Formula	Space group	Case	Method	Result	expt.
hexagonal close-packed iridium	-	-	MEAM (force field)	modulus of rigidity (Hill average) 222.0 GPa; VRH Young's modulus 555.4 GPa; ΔE vs. FCC 39.87 meV per atom; VRH Poisson's ratio 0.251; polycrystalline longitudinal elastic wave velocity vl 5.442 km s⁻¹; polycrystalline shear wave velocity 3.139 km s⁻¹	Ir (Fm-3m): shear modulus = 209.86 GPa, longitudinal speed of sound = 5.38 km/s (298 K); Ir (cubic, Fm-3m): transverse speed of sound = 3.14 km/s (0 K); Ir (fcc, Fm-3m): Young's modulus = 520 GPa, Poisson's ratio = 0.262 (298 K, annealed)
barium orthoplumbate	I4/mmm	same cell size and shape as Ba2SnO4	CHGNet 0.3.0 (machine-learned potential)	modulus of rigidity (Hill average) 36.08 GPa; VRH Young's modulus 99.04 GPa; C11 207.1 GPa; C12 81.35 GPa; C13 97.18 GPa; C33 200.8 GPa	-
ordered Si0.5Ge0.5	Imm2	-	GFN1-xTB (tight binding)	modulus of rigidity (Hill average) 38.78 GPa; VRH Young's modulus 99.54 GPa; VRH Poisson's ratio 0.283; Vickers hardness (empirical model) 5.857 GPa; polycrystalline longitudinal elastic wave velocity vl 5.959 km s⁻¹; polycrystalline shear wave velocity 3.277 km s⁻¹	-
AgLa	Pm-3m	-	CHGNet 0.3.0 (machine-learned potential)	modulus of rigidity (Hill average) 5.94 GPa; VRH Young's modulus 17.13 GPa; C11 54.32 GPa; C12 46.50 GPa; C44 7.86 GPa; VRH Poisson's ratio 0.442	C11 = 60.3 GPa (270 K, elastic constant measurement), C12 = 43.2 GPa (270 K, elastic constant measurement), C44 = 20.9 GPa (270 K, elastic constant measurement)
zinc sulfide	P42/mnm	-	PET-OMat-S (machine-learned potential)	modulus of rigidity (Hill average) 28.11 GPa; VRH Young's modulus 73.58 GPa; C11 101.7 GPa; C12 36.88 GPa; C13 43.83 GPa; C33 131.0 GPa	ZnS (phase not stated): Young's modulus = 75 GPa (polycrystal, CVD); ZnS (β, F-43m): shear modulus = 31.2 GPa
D022 Pd3Ta	I4/mmm	-	MACE-MPA-0 (machine-learned potential)	modulus of rigidity (Hill average) 95.39 GPa; VRH Young's modulus 251.3 GPa; C11 305.7 GPa; C12 211.0 GPa; C13 175.6 GPa; C33 329.5 GPa	-
CCd2PY	P4mm	-	PET-OMAD-S (machine-learned potential)	modulus of rigidity (Hill average) 24.14 GPa; VRH Young's modulus 64.27 GPa; C11 171.1 GPa; C12 65.97 GPa; C13 69.20 GPa; C33 50.07 GPa	-
cesium iodide	Fm-3m	-	DFT-r2SCAN	modulus of rigidity (Hill average) 4.36 GPa; VRH Young's modulus 11.33 GPa; C11 23.86 GPa; C12 2.31 GPa; C44 2.12 GPa	CsI (CsCl type, Pm-3m): shear modulus = 7.28 GPa (295 K, Hill average of measured single-crystal constants, ultrasonic pulse); CsI (cubic, Pm-3m): Young's modulus = 18 GPa (293 K, polycrystal average from single-crystal data)
PbSi5C6	P3m1	-	PET-OMat-S (machine-learned potential)	modulus of rigidity (Hill average) 134.4 GPa; VRH Young's modulus 320.2 GPa; C11 368.5 GPa; C12 77.45 GPa; C13 57.72 GPa; C33 433.5 GPa	-
ordered Ga0.5Al0.5P	P3m1	-	PET-OMAD-S (machine-learned potential)	modulus of rigidity (Hill average) 42.65 GPa; VRH Young's modulus 108.5 GPa; C11 141.4 GPa; C12 56.02 GPa; C13 39.11 GPa; C33 164.9 GPa	-
ordered W0.5Mo0.5Al5	P312	-	PET-OMat-S (machine-learned potential)	modulus of rigidity (Hill average) 100.8 GPa; VRH Young's modulus 244.7 GPa; C11 258.4 GPa; C12 73.92 GPa; C13 81.63 GPa; C33 296.5 GPa	-
ordered Ga0.5Al0.5As	P3m1	-	PET-MAD-S 1.6 (machine-learned potential)	modulus of rigidity (Hill average) 39.99 GPa; VRH Young's modulus 100.1 GPa; C11 126.3 GPa; C12 44.19 GPa; C13 29.26 GPa; C33 146.2 GPa	-